Computed values

According to TASK, a 2D slab of Sb₂SSe₂ (R3̄m) (1 layer thick) has a calculated band gap Eg of 1.24 eV. In experiments on Sb2SSe2 (alloy, Pnma), the band gap is 1.25 eV (nanostructure, optical absorption).
According to HSE06, a gold-on-germanium substitution (Au_{Ge}) in Ge₂As₂Te₅ (P3̄m1) (on 1 of 8 sublattice sites) (remark: doubtful: it includes the strain energy of another functional's geometry) has a substitution energy E_sub of 0.38 eV.
According to HSE06, a La₅As₄Bi(112̄0) slab (R3̄m) (film 4.4 angstroms in thickness) (remark: doubtful: it includes the strain energy of another functional's geometry) has a surface energy γ of 0.89 J m-2.
According to HSE06+D3(BJ), ScSbSe₂Te (P1) has a calculated largest Eg near the Fermi energy of 1.212 eV and a calculated E_gap (HOMO-LUMO) of 1.212 eV.